Simulation summary

Within r²SCAN, Ba2Mn3FeAs4 [Pmma] is found to have a calculated minimum direct band gap of 0.31 eV. Within GGA-PBE, LiMgAuSn [F-43m, #216] is found to have a theoretical density of 7.65 g/cm3, an energy above the lowest-energy combination of other phases of 60 meV per atom, an E_coh of 2.74 eV atom⁻¹ and a N(EF) of 0.18 per eV per atom. Ru3BeSi2 [I4/mmm] was studied in r²SCAN, where its theoretical density equals 8.67 g/cm3, its energy above the lowest-energy combination of other phases equals -2 meV per atom, its E_coh equals 5.94 eV atom⁻¹ and its N(EF) equals 0.51 per eV per atom. Within r2SCAN+rVV10, AgBiSe2 [R-3m, #166] is found to have a calculated bandgap energy of 0.57 eV. Measurements on AgBiSe2 (P-3m1) find a band gap of 0.6 eV (at an unstated temperature). GdCo2Ni2B4 [P42mc, #105] was studied in r²SCAN, where its bulk modulus equals 222 GPa. KSc(CO3)2 [R-3, #148] was studied in HSE, where its electronic part of the relative permittivity (εel) equals 2.59, its min ω_opt(Γ) equals 112 cm-1 and its highest optical phonon frequency for q → 0 including the nonanalytic term equals 1629 cm-1. Within r²SCAN, GdYF6 [P-3, #147] is found to have an E_form of -4.43 eV atom⁻¹. Mg4Se3 [P-43m] was studied in HSE, where its calculated minimum direct band gap equals 1.03 eV. Within r2SCAN+U, Fe7O12 [R-3, #148] is found to have a highest magnetic moment on any atom of 3.94 Bohr magnetons, a net magnetization of 0.12 T, a magnitude of the spin polarisation of the Fermi-level density of states of 100 % and an energy gain of the FM state over the most stable alternative spin configuration of -188 meV per magnetic atom. KFeCl4 [Ama2, #40] was studied in GGA-PBE, where its atomic volume equals 33.8 Å³ per atom. When KFeCl4 (P21) is measured, the volume is 29.37 Å³/atom (293 K, diffraction). LiFeTeBr [P4/nmm, #129] (kelvin: 600) was studied in PBEsol+DMFT at 600 K, paramagnetic, where its paramagnetic bandgap Eg calculated with DMFT equals 0.7 eV, its largest dynamically screened local magnetic moment along a single axis in the paramagnetic phase (DMFT) equals 3.7 Bohr magnetons and its largest equal-time local moment ⟨m_z²⟩^(1/2) from dynamical mean-field theory (DMFT) equals 3.73 Bohr magnetons. Within r²SCAN, TlFeSe2 [C2/m, #12] is found to have a theoretical density of 6.38 g/cm3 and an E_coh of 3.44 eV atom⁻¹. Re3Be2Si4 [Immm] was studied in r²SCAN, where its E_form equals -0.35 eV atom⁻¹. CuNiF6 [R-3, #148] was studied in r2SCAN+U, where its net spin moment equals 0.12 μB per atom. Within r²SCAN, KNaTl2Te4 [I422] is found to have a net spin moment of 0.00 μB per atom. Within r²SCAN, BaSr2S4 [Immm, #71] is found to have an E_form of -2.05 eV atom⁻¹.